First-principles data

Compound & Space group & Functional & Theoretical VBM–CBM gap [eV] & expt. \\
\hline
orthorhombic cesium nickel sulfide (Cs2Ni3S4) & Fddd, no. 70 & HSE06 & 2.44 & - \\
TlI & R-3 & HSE06 & 2.75 & TlI (Cmcm): band gap 2.79 eV \\
monoclinic barium calcium mercury arsenide (BaCaHgAs2) & C2/m, no. 12 & r²SCAN+rVV10 & 0.37 & - \\
tetragonal yttrium rhodium germanide (Y4Rh7Ge6) & I4/mmm, no. 139 & r2SCAN & 0.00 & - \\
beta-Cu2HgI4 & I-42m & DD-r²SCANH with spin-orbit coupling & 1.74 & Cu2HgI4 (I-42m): band gap 1.96 eV (film, optical measurement) \\
NaCaSb & Pnma & HSE06 & 1.72 & - \\
orthorhombic KRh2PS & Pnma, no. 62 & HSE06 & 0.00 & - \\
N3S4Br & P21/m & HSE06 & 2.05 & - \\
6H-Ba3NiRu2O9 & - & r2SCAN & 1.21 & - \\
LiGaH4 & I41/amd & r2SCAN & 4.23 & - \\
triclinic gadolinium chloride (Gd2Cl7) & P1, no. 1 & HSE06 & 2.24 & - \\
monoclinic Ca5(BO3)3F & Cm, no. 8 & DD-r²SCANH & 8.07 & - \\